Q: What does GGA-PBEsol give for WAg5 [R32]?
A: The elastic modulus C33 is 231.5 GPa, the elastic modulus C44 is 27.22 GPa, the Poisson's ratio ν_H in the Hill approximation is 0.371, the v_L (polycrystal) is 4.134 km s⁻¹, the transverse wave speed c_T in a polycrystalline solid is 1.869 km s⁻¹ and the θ_D from the mean sound velocity is 247.2 K.

Task: estimate the SevenNet-l3i5 (machine-learned potential) result for ordered Ca0.25Sr0.75S [P4/mmm].
Answer: formation energy per atom -2.14 eV atom⁻¹

In the lab, CdTe (F-43m) shows a volume of 34.01 Å³/atom (diffraction).
Task: estimate the PET-OMat-S+D3(BJ) (machine-learned potential) result for zinc-blende CdTe.
Answer: atomic volume 34.7 A^3/atom

Task: estimate the r2SCAN meta-GGA result for In3Ga3Sb4As2 [P3m1] (remark: doubtful).
Answer: c-axis lattice thermal conductivity at 300 K 7.175 W/(m·K)